Simulation summary

compound & symmetry & system & functional & remark & result & measured \\
\hline
2H-tungsten diselenide & - & - & rVV10 & - & lowest optical-branch frequency at the BZ center (negative for an imaginary mode) 20.92 1/cm; average lattice thermal conductivity at 300 K 30.99 W/(m K); κ$_{ph}$(300 K) perpendicular to the c axis 45.07 W/(m K); isotopically pure lattice thermal conductivity κ$_{pure}$ at 300 K, averaged over x, y and z 33.11 W/(m K) & thermal conductivity 2.2 W/(m K) (along c, 295 K, time-domain thermoreflectance), thermal conductivity 40 W/(m K) (in the basal plane, 295 K, time-domain thermoreflectance) \\
Ag$_{2}$TeF$_{6}$ & No. 148 & - & HSE06+D3(BJ) & - & calculated lowest direct bandgap 4.412 eV; harmonic average of the effective mass of holes over crystal directions 5.663 m_0; G$_{H}$ 7.37 GPa; Young's modulus (Voigt–Reuss–Hill average) 20.11 GPa; C$_{11}$ 65.39 GPa; C$_{12}$ 43.41 GPa & - \\
La$_{6}$MoO$_{12}$ & No. 148 & - & HSE06 & - & cell length a 10.26 Å; unit cell dimension c 9.916 Å; crystal density 6.175 g cm⁻³; mean nearest-neighbour distance 2.180 Å & - \\
Sr$_{4}$SbBiO & No. 107 & - & r2SCAN-L & - & atomic volume 31.2 A^3/atom & - \\
BaNi$_{2}$P$_{2}$ & No. 139 & at 3 GPa & HSE06 & - & near-Fermi-level density of states (DOS, window half-width ≈ 0.2 eV) 0.479 states/eV per atom & - \\
In & R-3m & - & r²SCAN & - & near-Fermi-level density of states (DOS, window half-width ≈ 0.2 eV) 0.505 states/eV per atom; directionally averaged bare plasma frequency 9.932 eV; Drude ħω_p (ab-plane component) 9.711 eV; c-axis Drude plasma frequency 10.36 eV; mean ρ$_{0}$ × λ over crystal directions 7.625 10⁻¹⁶ Ω m²; (ρλ)_ab 7.885 10⁻¹⁶ Ω m² & In (I4/mmm): plasma energy 10.9 eV (unrestricted Drude plus two-Lorentz fit) \\
Pb$_{4}$CdTe$_{3}$Se$_{2}$ & No. 12 & - & PET-MAD-S 1.6 (machine-learned potential) & - & highest Γ-point phonon frequency of the simulation cell 131.3 1/cm & - \\
PbCdS$_{2}$ & No. 12 & - & r2SCAN+rVV10 & - & calculated bandgap energy 1.14 eV & - \\
ordered In$_{2}$S$_{2}$Te$_{0.5}$Se$_{0.5}$ & No. 44 & - & LDA & doubtful & harmonic average of the effective mass of holes over crystal directions 2.754 m_0 & - \\
RbFeSe2 & C2/c & +0.8% biaxial strain in the (010) plane & MACE-MPA-0 (machine-learned potential) & - & atomic volume 29.1 A^3/atom & - \\
SrZn$_{4}$Si$_{3}$ & No. 123 & - & PBEsol & - & lowest optical-branch frequency at the BZ center (negative for an imaginary mode) 31.47 1/cm & - \\
Sb$_{2}$GaN$_{2}$As & No. 156 & - & MS-B86bl & - & atomic volume 19.1 A^3/atom & - \\